When tetragonal SrZn3Al4 (P4/mmm) is calculated with DFT-r2SCAN, the volume is 19 A^3/atom.
We ran HSE12 on trigonal Sn2ZrS4Se2 (P3m1) and found that its theoretical E_gap is 1.5 eV.
When tetragonal Sr2AuO4 (I4/mmm) (same cell size and shape as Sr2CuO4) is calculated with DFT-HSE06, the theoretical E_gap is 0.0 eV.
We ran rVV10 on Mo3SnS7Te (P3m1) (+1% uniaxial strain along [1-100]) and found that its electronic density of states near the Fermi level (within about 0.4 eV) is 0.119 states/eV per atom, its strain energy is 0.953 meV atom⁻¹ and its σ (uniaxial, tension positive) is 1.485 GPa.
When Sc4PAs3 (Cmmm) (+3% uniaxial strain along [010], other dimensions held) is calculated with optB88-vdW, the theoretical E_gap is 0.0 eV.
When Li2LuBiTe4 (P2/m) is calculated with BEEF-vdW, the volume is 30 A^3/atom.
We ran PET-MAD-S 1.6 (machine-learned potential) on tetragonal Ag2LuGaSe4 (I-4) and found that its GH is 10.56 GPa, its Hill-averaged Young's modulus is 29.59 GPa, its second-order elastic constant C11 is 57.64 GPa, its second-order elastic constant C12 is 44.64 GPa, its second-order elastic constant C13 is 45.99 GPa and its second-order elastic constant C33 is 62.55 GPa.
We ran DFT (LDA) on tetragonal RuRh4Al5 (P4/mmm) and found that its theoretical E_gap is 0.0 eV.
We ran HSEsol on Li2TiN2 (P-3m1) and found that its theoretical E_gap is 1.8 eV.
When tetragonal Rb3CdH5 (I4/mcm) ((001) plane strained biaxially by +1.6%) is calculated with PET-MAD-S 1.6 (machine-learned potential), the strain energy is 0.849 meV atom⁻¹ and the average of the two in-plane principal stresses (tension taken as positive) is 0.400 GPa.
When tetragonal V3Ni2 (I4/mmm) is calculated with DFT-PBEsol, the formation energy per atom is -0.2 eV per atom.
When rhombohedral In3Al2P2As3 (R3m) ((0001) biaxial strain, ε∥ = +1%, ε⊥ = 0) is calculated with DFT-PBEsol, the strain energy is 2.412 meV atom⁻¹ and the average of the two in-plane principal stresses (tension taken as positive) is 1.520 GPa.
We ran WC on trigonal Sn7Ge4Si (P3m1) ((0001) plane strained biaxially by +1.6%) and found that its theoretical E_gap is 0.0 eV.
When rhombohedral InFBrI (R3m) is calculated with HSE06+D3 (remark: without LO-TO splitting), the highest Γ-point phonon frequency is 267 1/cm.
We ran DFT-HSE06 on orthorhombic SnSi2 (Imm2) and found that its theoretical min. direct gap is 1.203 eV.
When trigonal BaLaAg2Sb2 (P-3m1) is calculated with rSCAN, the electronic density of states near the Fermi level (within about 0.2 eV) is 0.523 states/eV per atom.
When Ag2HfZn3 (P4/mmm) (on the lattice of Mg2HfZn3) is calculated with DFT (LDA), the electronic density of states near the Fermi level (within about 0.2 eV) is 0.419 states/eV per atom.
We ran TM on HfAsBi (P4/nmm) and found that its formation energy per atom is -0.3 eV per atom.
When tetragonal MnPtNi2 (P4/mmm) is calculated with SCAN, the electronic density of states near the Fermi level (within about 0.2 eV) is 0.501 states/eV per atom, the mean magnitude of the group velocity on the Fermi surface is 4.863 10⁵ m/s, the spin polarization near EF is -9.91 % and the largest single-site spin moment (m_max) is 3.757 Bohr magnetons.
We ran DFT-r2SCAN on orthorhombic Cu2InGaSe2S2 (Fmm2) (under uniaxial strain of -2.25% in the [010] direction, other dimensions fixed) and found that its theoretical E_gap is 0.4 eV. When Cu2InGaSe2S2 (alloy, I-42d) is measured, the band gap is 1.56 eV (nanostructure, 295 K, optical absorption).
When rhombohedral LuZnPO (R-3m) is calculated with DFT-r2SCAN, the formation energy per atom is -2.0 eV per atom.
When orthorhombic KCuO (Cmcm) is calculated with N12, the mean high-frequency relative permittivity is 3.413 and the static refractive index n(0) averaged over directions is 1.847.
When orthorhombic PtPd2 (Cmcm) (uniaxial strain ∥ [001]: -3%) is calculated with EAM (force field), the lowest zone-centre optic mode frequency (negative when imaginary) is 93.25 1/cm.
When rhombohedral MgVN2 (R-3m) is calculated with PET-OMAD-S (machine-learned potential), the volume is 9 A^3/atom.
We ran DFT-r2SCAN on monoclinic Ta2NbRu6Pt3 (C2/m) (pressure: 2 GPa) (remark: without LO-TO splitting) and found that its highest Γ-point phonon frequency is 239 1/cm.
We ran PET-OMat-S (machine-learned potential) on tetragonal Ag2InBS4 (I-4) and found that its GH is 20.83 GPa, its Hill-averaged Young's modulus is 56.56 GPa, its second-order elastic constant C11 is 89.00 GPa, its second-order elastic constant C12 is 55.33 GPa, its second-order elastic constant C13 is 56.03 GPa and its second-order elastic constant C33 is 82.61 GPa.
When rhombohedral In3GaNSb3 (R3m) is calculated with r2SCAN+D4, the volume is 28 A^3/atom.
We ran GLLB-SC on paraelectric BaAl2O4 (uniaxial strain ∥ [0001]: +3%) and found that its theoretical E_gap is 7.8 eV. As measured, unstrained BaAl2O4 (P63) has a band gap of 5.8 eV (approximate).
We ran DFT-PBEsol on orthorhombic K2CdFCl3 (Immm) and found that its me* is 0.46 m_0.
We ran DFT-PBEsol on tetragonal SrMgPt2Al (I-4m2) and found that its volume is 20 A^3/atom.
When rhombohedral CsSbCl6 (R-3) is calculated with DFT-PBEsol (remark: without LO-TO splitting), the highest Γ-point phonon frequency is 319 1/cm.
When Cu2Au2SnPbO4 (C2) is calculated with DFT-r2SCAN, the incompressibility is 64 GPa.